First-principles data

Crystal, Symmetry, Case, Theory, Remark, Result, measured
hafnium niobium silicide (HfNbSi₂), "Immm, no. 71", -, DFT-PBEsol, -, density 8.375 g/cm³; mean distance to the nearest neighbour 2.627 Å; lattice constant a 3.671 Å; lattice constant b 4.680 Å; lattice constant c 7.561 Å; mean distance from the Hf site to its 12 nearest neighbours 2.873 Å, -
KCuH₂O₂, "C2, no. 5", pressurized to 5 GPa, PBE+D3(BJ), -, electron effective mass 0.77 electron masses, -
LiFeP2O7, P21, +1.5% biaxial strain in the (001) plane, CHGNet 0.3.0 (machine-learned potential), -, "energy relative to the unstrained cell 1.352 meV/atom; mean in-plane stress, positive in tension 1.192 GPa", -
Ru-Co-Sn-Al compound RuCoSnAl, "P4mm, no. 99", at the lattice parameters of RuCoGaAl, DFT-PBE, -, magnetic moment 0.05 μB per atom, -
wurtzite magnesium oxide, "P6₃mc, no. 186", at the lattice parameters of ZnO, BLYP+D3(BJ), -, lowest optical phonon at the zone centre (negative if imaginary) 181.6 cm⁻¹, -
3C-silicon carbide, -, -, DFT-PBE, -, volume 10.6 Å³ per atom, volume 10.35 Å³/atom (diffraction)
Li-Cu-Ag-Al compound Li₄Cu₂AgAl, "R-3m, no. 166", -, rev-vdW-DF2, -, density of states within about 0.2 eV of the Fermi level 0.353 states/eV per atom, -
Li2TaNbO6, Pmm2, -, HSE06@PBE, -, computed band gap 3.85 eV, -
ordered CdS₀.₆Se₀.₂Te₀.₂, "Imm2, no. 44", -, DFT-r2SCAN, -, electron effective mass 0.12 electron masses, -
scandium yttrium aluminum nitride (ScYAlN₃), "P3m1, no. 156", -, PET-OMAD-S (machine-learned potential), -, lowest optical phonon at the zone centre (negative if imaginary) 77.58 cm⁻¹, -
zinc mercury fluoride (ZnHgF₃), "R-3c, no. 167", -, DFT-PBEsol, -, volume 13.2 Å³ per atom, -
ScGa3N4, Pm-3m, -, DFT-PBEsol, -, volume 10.0 Å³ per atom, -
rocksalt indium phosphide, "Fm-3m, no. 225", -, r2SCAN+SOC, -, density of states within about 0.2 eV of the Fermi level 0.502 states/eV per atom; mean Fermi velocity 6.968 10⁵ m/s; shear modulus (Hill average) 43.07 GPa; Young's modulus (Hill average) 110.7 GPa; elastic constant C11 165.4 GPa; elastic constant C12 45.83 GPa, "InP (zincblende, F-43m): shear modulus 36.5 GPa (isotropic polycrystal average), Young's modulus 93.8 GPa (isotropic polycrystal average)"
magnesium titanate, "P4mm, no. 99", -, GW (G₀W₀@PBE), -, computed band gap 4.46 eV, "MgTiO3 (geikielite, R-3): band gap 3.7 eV"
zinc orthostannate, "Pbam, no. 55", +0.5% (001) biaxial strain, PBE+D3(BJ), -, computed smallest direct gap 1.396 eV, -
magnesite (magnesium carbonate), "R-3c, no. 167", -, DFT-PBEsol, -, volume 9.3 Å³ per atom, volume 9.30 Å³/atom (diffraction)
gallium aluminum sulfide (GaAlS₃), "R-3, no. 148", -, MACE-MPA-0 (machine-learned potential), -, lowest optical phonon at the zone centre (negative if imaginary) 68.72 cm⁻¹, -
lead tin oxide (PbSnO₂), "P4/nmm, no. 129", +1.6% (001) biaxial strain, PBE+D3(BJ), -, lattice constant a 3.994 Å; lattice constant c 9.661 Å; density 7.711 g/cm³; mean distance to the nearest neighbour 2.308 Å; shortest distance from Pb to its first shell of neighbours 2.332 Å; longest distance from Pb to its first shell of neighbours 2.332 Å, -
wurtzite gallium nitride, -, uniaxial [11-20] strain of +1%, DFT-PBE, -, computed smallest direct gap 1.895 eV, "unstrained GaN (2H, P63mc): band gap 3.4 eV"
ordered Si₀.₅Ge₀.₅, "P6₃mc, no. 186", -1.5% (0001) biaxial strain, DFT (LDA), -, lowest optical phonon at the zone centre (negative if imaginary) 54.37 cm⁻¹, -
ordered Mg₀.₆Zn₀.₄O, "C2/m, no. 12", -1.6% (001) biaxial strain, PBE+D4, -, electron effective mass 0.28 electron masses, -
ordered Cd₀.₅Zn₀.₅Se₀.₅Te₀.₅, "Pmm2, no. 25", +1% (001) biaxial strain, DFT (LDA), without LO-TO splitting, highest zone-center phonon 192 cm⁻¹, -
AlB₃N₄, "P-6m2, no. 187", pressurized to 6 GPa, DFT (LDA), -, volume 9.2 Å³ per atom, -
Sc4RuZnGa2, R-3m, -, PET-OMAD-S (machine-learned potential), -, bulk modulus 96 GPa, -
In2GaP2As, Imm2, +0.75% biaxial strain in the (001) plane, WC, -, volume 24.7 Å³ per atom, -
magnesium thallium aluminum iodide (Mg₂TlAlI₈), "Cmmm, no. 65", -, SevenNet-0 (machine-learned potential), without LO-TO splitting, highest zone-center phonon 261 cm⁻¹, -
ordered Sn₀.₁Si₀.₄Ge₀.₅, "I-4, no. 82", uniaxial [100] strain of -1%, PET-OMat-S (machine-learned potential), -, volume 23.1 Å³ per atom, -
ordered Sn₀.₁₂₅Si₀.₈₇₅C, "P3m1, no. 156", -, GFN1-xTB (tight binding), -, electron effective mass 0.74 electron masses, -
cesium platinum sulfide (CsPt₂S₃), "R-3m, no. 166", -, BLYP, -, formation energy -0.84 eV per atom, -
ordered Cd₀.₂₅Zn₀.₇₅Se₀.₁₂₅S₀.₆₂₅Te₀.₂₅, "Cmm2, no. 35", -1% (001) biaxial strain, HSE06@PBE, -, computed smallest direct gap 1.642 eV, -
GeZrCSn, "R3m, no. 160", -, rVV10, -, volume 22.1 Å³ per atom, -
aluminum nitride, "P6₃/mmc, no. 194", -, HSE06+SOC, -, computed smallest direct gap 3.824 eV, "AlN (F-43m): smallest direct gap 5.93 eV (film, spectroscopic ellipsometry)"